Simulation summary

PET-OMAD-S+D3(BJ) (machine-learned potential) run on Mo4SSe7 [No. 8] finished: V/N = 18 A^3/atom
LDA run on ZnB4Ge [No. 47] finished: V/N = 9 A^3/atom
PET-OMAD-S (machine-learned potential) run on AsSbSTe2 [No. 8] finished: V/N = 27 A^3/atom
PBEsol run on SnNi2Cu [No. 225] finished: V/N = 13 A^3/atom; vs measured: volume = 13.05 Å³/atom (diffraction)
MACE-MPA-0 (machine-learned potential) run on BiPO4 [No. 65] finished: V/N = 12 A^3/atom; vs measured: BiPO4 (P21/m): volume = 13.44 Å³/atom (diffraction)
PBE run on TiTlCsBr6 [No. 156] finished: V/N = 37 A^3/atom
r2SCAN run on GaAl5P3As3 [P3m1], at 1 GPa finished: V/N = 21 A^3/atom
MACE-MPA-0 (machine-learned potential) run on Cd2MgPAs [No. 156], under uniaxial strain of +2.4% in the [11-20] direction finished: V/N = 22 A^3/atom